With DFT-r2SCAN, we obtain for CsHBr2 (space group I4/mcm) a volume of 35 Å³/atom.
With DFT-PBEsol, we obtain for AuIn3As2Se2 (space group P-4m2) a volume of 28 Å³/atom.
With HSEsol, we obtain for 1T-PdSe2 (+1% strain applied along the [1-100] axis) a volume of 19 Å³/atom. Experimentally, unstrained PdSe2 (Pbca) has a volume of 21.20 Å³/atom (diffraction).
With DFT-PBEsol, we obtain for AuCs5Cl4 (space group C2/m) a volume of 42 Å³/atom.